Formula, Space group, System, experiment, Functional, Remark, Result
CaPd3P, Aea2, -, -, "r2SCAN, from the optical spectrum", -, Drude plasma frequency 2.74 eV
rhombohedral VW₆O₁₂, R3, -, -, r2SCANh, -, calculated direct band gap 1.31 eV; calculated band gap including spin-orbit coupling 1.13 eV; ρ_calc 9.18 g cm⁻³
tetragonal OsGaAl₂, P4₂/mnm, -, -, r2SCAN meta-GGA, -, calculated band gap 0.79 eV
WAlB MAB phase, -, (170) slab, -, DFT (PBEsol), -, work function 4.47 eV
monoclinic B₂O₃, Cc, temperature: 300, B2O3 (amorphous): thermal conductivity 0.58 W/(m K) (300 K), Boltzmann equation in r2SCAN, -, "directionally averaged lattice contribution to the thermal conductivity at 300 K (DFT, r2SCAN) 92.1 W/mK; smallest eigenvalue of the κL tensor at 300 K (r2SCAN-BTE) 78.56 W/mK; ratio of κL in the most conductive direction to that in the least conductive at 300 K (Boltzmann transport, r²SCAN) 1.40; average relative linewidth ⟨Γ/ω⟩ at 300 K from the r2SCAN phonon Boltzmann equation 0.39 %; fraction of the phonon thermal conductivity carried by interband tunneling at 300 K (r2SCAN BTE) 0.25 %"
orthorhombic MgCu₂Ge, Pnma, -, -, r2SCAN meta-GGA, -, V/N 15.1 Å³ per atom
cubic LaPt₄Ag, F4̄3m, -, -, r2SCAN meta-GGA, -, shear elastic modulus 66 GPa; Young modulus 175 GPa
alpha-Ga₄GeO₈, C2/m, temperature: 300, -, Boltzmann equation in the hybrid HSE06, -, "HSE06 lattice thermal conductivity κ_lat at 300 K, averaged over x, y and z 14.9 W/mK; HSE06 Boltzmann-transport lattice thermal conductivity κl along the poorest-conducting direction at 300 K 9.20 W/mK; max/min LTC anisotropy at 300 K (DFT-HSE06 + BTE) 2.41; HSE06 mean relative line width of the phonon modes at 300 K from the Peierls-Boltzmann equation 1.46 %; κC/(κP + κC) at 300 K (phonon BTE, HSE06) 2.59 %"
tetragonal MnSc₂N₂, I4/mmm, -, -, r2SCAN meta-GGA, the magnetic order is undecided, total magnetic moment per atom 0.00 μ_B/atom
Sc6N5, C2/m, -, -, r2SCAN meta-GGA, -, spectral width of the hyperbolic region 0.00 eV; C*ab 5; CIELAB lightness 53; CIELAB a* 4; CIE b* -3; plasma energy (minimum over polarisation directions) 2.91 eV
orthorhombic CuCd₃AlTe₅, C222₁, -, -, r2SCAN+rVV10, -, total magnetic moment per atom 0.00 μ_B/atom
triclinic CuAu₃O₆, P1, -, -, r2SCAN meta-GGA, -, bulk modulus K 105 GPa
orthorhombic ordered AuIn₀.₅Al₀.₅Te₂, I222, -, -, r2SCAN meta-GGA, -, calculated band gap 1.19 eV
monoclinic Fe₄O₅, P2₁, -, "Fe4O5 (high-pressure Fe4O5, Cmcm): bulk modulus 201 GPa (powder, 300 K, synchrotron XRD in diamond-anvil cell)", r2SCAN+U, -, bulk modulus K 166 GPa
tetragonal MgMo₂O₆, P4₂/mnm, -, -, r2SCAN meta-GGA, -, total magnetic moment per atom 0.00 μ_B/atom
hexagonal CsBaSb, P6₃/mmc, temperature: 300, -, HSE06 hybrid DFT, -, c-axis lattice thermal conductivity at 300 K from the Boltzmann transport equation with HSE06 0.66 W/mK
Hf2TaBe2Ge2, Immm, -, -, r2SCAN meta-GGA, -, formation energy -0.53 eV atom⁻¹
rhombohedral ordered In₀.₅Al₀.₅As, R3m, carriers: holes, -, "full matrix elements in PBEsol, on HSE06's bands", -, hole mobility calculated with full matrix elements 430 cm²/Vs
Zn2AsP, Pca21, -, -, HSE06 hybrid DFT, -, total magnetic moment per atom 0.00 μ_B/atom
rhombohedral BiSbTe₃, R3m, temperature: 300, "BiSbTe3 (R-3m): thermal conductivity 0.6 W/(m K) (single crystal, in the basal plane, 298 K, lattice part, p-type)", r2SCAN+rVV10, -, "lattice thermal conductivity along the most conductive direction at 300 K (BTE, r2SCAN) 1.81 W/mK; average lattice thermal conductivity κL at 300 K without isotope scattering (Boltzmann transport equation, r2SCAN) 1.43 W/mK; Γ_4ph/Γ_total of heat-carrying phonons at 300 K (r2SCAN, BTE) 8.0 %; Λ50 at 300 K (phonon BTE, r2SCAN) 20.6 nm; lattice thermal conductivity along the a axis at 300 K from the Boltzmann transport equation with r2SCAN 1.81 W/mK; lattice thermal conductivity along the b axis at 300 K (BTE, r2SCAN) 1.81 W/mK"
KP3, P1, temperature: 300, -, Boltzmann equation in r2SCAN, -, average relative linewidth ⟨Γ/ω⟩ at 300 K from the r2SCAN phonon Boltzmann equation 15.54 %
tetragonal HgCd₂, I4/mmm, -, -, r2SCAN+rVV10, -, bulk modulus K 56 GPa
KAl2GeAs, P-3m1, -, -, r2SCAN+rVV10, -, ρ_calc 3.32 g cm⁻³; signed distance to the hull of all other phases (positive above) -20 meV per atom; cohesive energy (E_coh) 3.54 eV atom⁻¹
CdZnSb4, F222, -, -, r2SCAN+rVV10, -, formation energy -0.01 eV atom⁻¹
rhombohedral ZnInNS, R3m, -, -, "HSE06 with spin-orbit coupling where it matters, at 300 K", -, HSE06 electron DOS mass 0.12 m0
triclinic Be₄O₃(SeO₄), P1, -, -, r2SCAN meta-GGA, -, formation energy -2.13 eV atom⁻¹
orthorhombic Bi₂O₂(TeO₃), Aem2, -, band gap 3.21 eV, HSE06 hybrid DFT, -, calculated direct band gap 3.14 eV; calculated band gap including spin-orbit coupling 3.07 eV
rhombohedral ordered Sn₀.₅Ge₀.₅F₃, R3̄, -, -, r2SCAN+rVV10, -, ρ_calc 5.26 g cm⁻³; signed distance to the hull of all other phases (positive above) 24 meV per atom; cohesive energy (E_coh) 4.18 eV atom⁻¹
rhombohedral ordered W₀.₅Mo₀.₅S₂, R3m, -, -, r2SCAN+rVV10, -, bulk modulus K 59 GPa
rhombohedral GeSe, -, -, -, r2SCAN+rVV10, -, shear elastic modulus 27 GPa; Young modulus 67 GPa
trigonal ordered ZnTe₀.₈Se₀.₂, P3m1, -, -, DD-r2SCANH with spin-orbit coupling, -, difference between the lowest direct and fundamental band gaps (E_dir − Eg) in DD-r2SCANH 0.00 eV
orthorhombic Ba₂MgAsP, Cmc2₁, (150) slab, -, r2SCAN+rVV10, -, surface energy per unit area 0.77 J/m^2